DFT results

Formula	Space group	Functional	Mean atomic volume [Å³ per atom]	lab value
α-LiNH2	I-4	r²SCAN	7.8	volume 8.13 Å³/atom (diffraction)
Pd2YbGe2	#139	r²SCAN	18.4	-
Be3Mn	#123	r²SCAN	8.7	-
FrB3O5	#15	r²SCAN	12.1	-
LiSbS2	#43	rev-vdW-DF2	20.6	-
SrAu	Pm-3m	r²SCAN	27.6	SrAu (P21/m): volume 29.10 Å³/atom (diffraction)
Bi2YO4I	#123	r²SCAN	18.5	volume 18.14 Å³/atom (diffraction)
ZnAuCuTi	#216	r²SCAN	14.7	-